{"compound": "Mg-Y-Co compound Mg2YCo2", "space_group": "I4/mmm", "method": "DFT-HSE06", "theoretical Eg [eV]": 0.00}
{"compound": "silicon carbide", "space_group": "P3m1", "system": "(11-20) biaxial strain, ε = +1.5%", "method": "BEEF-vdW", "softest optical mode frequency at q = 0 (negative if unstable) [cm^-1]": 164.9}
{"compound": "AgCdSn", "space_group": "I4mm", "method": "DFT-PBEsol", "remark": "doubtful", "Fermi velocity averaged over the Fermi surface [10⁵ m/s]": 10.81}
{"compound": "WCo3Al2", "space_group": "P4/mmm", "method": "DFT-HSE06", "E_f [eV atom⁻¹]": -0.15}
{"compound": "BaSrO4", "space_group": "Cmmm", "system": "-1% biaxial strain in the (100) plane", "method": "DFT-HSE06", "theoretical Eg [eV]": 4.19}
{"compound": "GaAl3As2Sb2", "space_group": "P3m1", "system": "sheared by +3.38% between the [0001] and [11-20] axes", "method": "r2SCAN+rVV10+SOC", "elastic strain energy [meV per atom]": 2.659, "shear stress [GPa]": 0.975}
{"compound": "SrZrF6", "space_group": "Fm-3m", "method": "DFT-PBEsol", "compression modulus [GPa]": 51}
{"compound": "TlGa3Al2As6 (thallium gallium aluminum arsenide)", "space_group": "P3m1", "method": "DFT-r2SCAN", "mass per unit volume [g/cc]": 5.295, "⟨dNN⟩ [Å]": 2.476, "a [Å]": 4.057, "c-axis lattice parameter [Å]": 20.17, "mean As-site bond distance (CN = 4) [Å]": 2.499}
{"compound": "Ba2Li3Ge (barium lithium germanide)", "space_group": "R-3m", "method": "AM05", "E_f [eV atom⁻¹]": -0.12}
{"compound": "In2Ga2SSe3", "space_group": "Pm", "system": "(001) biaxial strain, ε = -2%", "method": "r2SCAN+D3(BJ)", "a [Å]": 6.531, "lattice parameter b [Å]": 3.742, "c-axis lattice parameter [Å]": 8.610, "mass per unit volume [g/cc]": 5.200, "⟨dNN⟩ [Å]": 2.440, "shortest S nearest-neighbour distance [Å]": 2.346}
{"compound": "IrSF", "space_group": "P3m1", "system": "external pressure of 4 GPa", "method": "GW (G0W0@r2SCAN)", "theoretical minimum direct energy gap [eV]": 2.983}
{"compound": "Ba3GaO5 (barium gallium oxide)", "space_group": "I4/mcm", "method": "LAK", "remark": "doubtful: it includes the strain energy of another functional's geometry", "E_f [eV atom⁻¹]": -2.57}
{"compound": "B31 nickel monosilicide", "system": "-1% axial strain in the [001] direction", "method": "DFT-HSE06", "mean atomic volume [Å3/atom]": 11.7, "experiment": "unstrained NiSi (Pnma): volume 12.15 Å³/atom (diffraction)"}
{"compound": "ordered Sc0.75Al0.25N", "space_group": "Cmmm", "system": "(001) biaxial strain, ε = -0.5%", "method": "DFT-r2SCAN", "theoretical minimum direct energy gap [eV]": 0.626}
{"compound": "CsSiTe3", "space_group": "P-1", "method": "r2SCAN-L", "remark": "doubtful", "direction-averaged hole mass mh (harmonic mean) [m₀]": 1.060}
{"compound": "orthorhombic zinc germanium nitride", "space_group": "Pna21", "system": "-2% axial strain in the [100] direction", "method": "DFT-r2SCAN", "a [Å]": 5.338, "lattice parameter b [Å]": 6.473, "c-axis lattice parameter [Å]": 5.202, "mass per unit volume [g/cc]": 6.135, "⟨dNN⟩ [Å]": 1.893, "shortest Zn nearest-neighbour distance [Å]": 2.024, "experiment": "ZnGeN2 (Pna21): a = 5.45 Å (powder, neutron diffraction, on the paper's own axes)"}
{"compound": "GeSi3", "space_group": "P2/m", "system": "-1% biaxial strain in the (010) plane", "method": "Tersoff (force field)", "remark": "without LO-TO splitting", "ω_max(Γ) [cm^-1]": 541, "experiment": "Si0.75Ge0.25 (diamond-type random alloy, Fd-3m): highest zone-centre phonon 502 cm⁻¹ (film, 300 K, Raman scattering)"}
{"compound": "ScAs3Te6", "space_group": "R3m", "method": "r2SCAN+D3(BJ)", "mass per unit volume [g/cc]": 6.060, "⟨dNN⟩ [Å]": 2.850, "a [Å]": 4.058, "c-axis lattice parameter [Å]": 59.68, "Te-site bond distance averaged over the first neighbor shell [Å]": 2.909}
{"compound": "Ti-Au-Ag compound Ti4AuAg", "space_group": "P4/mmm", "method": "MACE-MPA-0 (machine-learned potential)", "polycrystalline shear modulus in the Voigt-Reuss-Hill approximation [GPa]": 45.98, "Young's modulus E in the Hill approximation [GPa]": 123.2, "C11 [GPa]": 204.0, "C12 [GPa]": 67.32, "C13 [GPa]": 113.8, "C33 [GPa]": 151.7}
{"compound": "SrCoO6Cl", "space_group": "P312", "method": "LDA+U", "mean atomic volume [Å3/atom]": 11.1}
{"compound": "scheelite-type barium tungstate", "space_group": "I41/a", "system": "(001) biaxial strain, ε = +3%", "method": "DFT (LDA)", "elastic strain energy [meV per atom]": 9.750, "avg. in-plane stress (+ = tension) [GPa]": 3.348}
{"compound": "NbCoP (niobium cobalt phosphide)", "space_group": "P-62m", "method": "DFT-PBEsol", "softest optical mode frequency at q = 0 (negative if unstable) [cm^-1]": 162.9, "ab-plane electron-phonon resistivity at room temperature [micro-ohm cm]": 92.47, "300 K lattice-scattering resistivity along c [micro-ohm cm]": 90.47, "electron-phonon coupling strength λ": 0.399, "300 K electron mean free path [nm]": 2.728}
{"compound": "Ta-Nb-W-Mo compound TaNbW2Mo8", "space_group": "P-1", "method": "DFT-r2SCAN", "density of states within about 0.4 eV of the Fermi energy [states/eV per atom]": 0.475, "Γ-point frequency of the computational cell's topmost phonon branch [cm^-1]": 279.1, "NbWMo4–TaWMo4 mixing energy (C2/m endmembers as reference) [meV per atom]": 0.079}
{"compound": "ordered NbGa0.5Al1.5", "space_group": "R-3m", "system": "at the lattice parameters of Hf2GaAl3", "method": "PBEsol+DMFT", "maximum PM-phase persistent d-shell moment [μB]": 0.153, "largest unscreened (instantaneous) d-shell local moment [μB]": 1.772, "quasiparticle mass enhancement": 1.116}
{"compound": "Hf-Mn-Cu-Rh compound HfMnCuRh", "space_group": "F-43m", "method": "DFT-r2SCAN", "mass per unit volume [g/cc]": 10.71, "⟨dNN⟩ [Å]": 2.721, "a [Å]": 6.283, "mean Cu-site bond distance (CN = 8) [Å]": 2.721}
{"compound": "Ti-Pd-Sn compound TiPdSn", "space_group": "P63/mmc", "method": "LAK", "E_f [eV atom⁻¹]": -0.37}
{"compound": "Au4In2Sn3BiSb2", "space_group": "I-42m", "method": "r2SCAN+SOC", "density of states within about 0.4 eV of the Fermi energy [states/eV per atom]": 0.405}
{"compound": "Cd2Hg2S3Te", "space_group": "Pc", "method": "DFT-PBEsol", "speed of sound (shear waves, polycrystal) [km s⁻¹]": 1.535, "Debye temperature from elastic constants [K]": 171.6}
{"compound": "Ti3ZrC2As2", "space_group": "P3m1", "method": "DFT-HSE06", "density of states within about 0.2 eV of the Fermi energy [states/eV per atom]": 0.528}
{"compound": "TiCu2Pt2", "space_group": "I4/mmm", "method": "MACE-MPA-0 (machine-learned potential)", "remark": "without LO-TO splitting", "ω_max(Γ) [cm^-1]": 257}
{"compound": "ScSbSe3", "space_group": "P21/m", "system": "under uniaxial strain of +2% in the [100] direction, other dimensions fixed", "method": "r2SCAN+D3(BJ)", "softest optical mode frequency at q = 0 (negative if unstable) [cm^-1]": 51.10}
{"compound": "MoPd", "space_group": "Pmma", "method": "DFT (LDA)", "density of states within about 0.2 eV of the Fermi energy [states/eV per atom]": 0.844, "Fermi velocity averaged over the Fermi surface [10⁵ m/s]": 3.662}